[r2SCAN+D3(BJ)] Sn₆Ge₅Si (space group P3m1), Sb-for-Sn substitution (Sb_Sn) (site 4 of 6), 1 of 24 replaced: density of states within about 0.4 eV of the Fermi level = 0.174 states/eV per atom
[PBEsol] MnIrPt₂ (space group P4/mmm), neutral Mn antisite on the Pt site (Mn_Pt), 32-atom host supercell: density of states within about 0.4 eV of the Fermi level = 0.861 states/eV per atom, spin polarisation near the Fermi level = 5.57 %, net spin moment of the cell = 2.551 μB, largest spin moment on one atom = 3.461 μB
[r²SCAN] HfTaNbC₃ (space group P3m1), neutral interstitial O (Oᵢ), 48-atom host supercell: largest shift of a host atom = 0.241 Å
[PBEsol] double perovskite strontium aluminum tantalate (space group Fm3̄m), Zn-for-Al substitution (Zn_Al), 1 of 4 replaced: largest spin moment on one atom = 0.171 μB
[r2SCAN-L] 2H-tantalum(IV) sulfide, Cd-for-Ta substitution (Cd_Ta), 1 of 8 replaced (remark: doubtful: it includes the strain energy of another functional's geometry): substitution energy = 3.85 eV
[MACE-MPA-0 (machine-learned potential)] Nb6MoSn (space group Pm-3), neutral Nb vacancy, 32-atom cell, from the pure elements: formation energy = 2.78 eV
[HISS+SOC] Sn2HgBi2 (space group P4/mbm): theoretical band gap = 0.00 eV
[PBEsol] zinc-blende GaN (space group F-43m), B substituting for Ga, 1 in 16: substitution energy = 0.10 eV
[r2SCAN+rVV10] alpha-molybdenum diboride (space group P6/mmm), (112̄0) face, 6.0 Å thick film: density of states within about 0.2 eV of the Fermi level = 0.511 states/eV per atom
[r2SCAN+SOC] BaAg₄As₂ (space group P4₂/mnm), (0 0 1) face, 10.7 Å thick film: density of states within about 0.2 eV of the Fermi level = 0.192 states/eV per atom
[HSE06] LuYO₄, (010) film, ~7 Å thick, indexed on the ordered crystal's axes, outermost Lu replaced by La: theoretical smallest direct gap = 3.967 eV
[LDA] gamma-H4NBr (space group P4/nmm): volume = 9.9 Å³ per atom [experiment: volume 11.70 Å³/atom (diffraction)]
[HSE06] ZrCo₄Ge₆ (space group I4̄2m), (0 0 1) face, 12.8 Å thick film: work function = 5.10 eV
[MACE-MPA-0 (machine-learned potential)] AcZnAsO (space group P4/nmm), (1 0 1) face, 7.6 Å thick film: surface energy = 0.72 J/m²
[r²SCAN] B1 thorium monocarbide, (0 0 1) face, 5.3 Å thick film: density of states within about 0.2 eV of the Fermi level = 0.230 states/eV per atom
[PBEsol] LaNiO2 (space group P4/mmm): density of states within about 0.4 eV of the Fermi level = 0.238 states/eV per atom, largest spin moment on one atom = 0.588 μB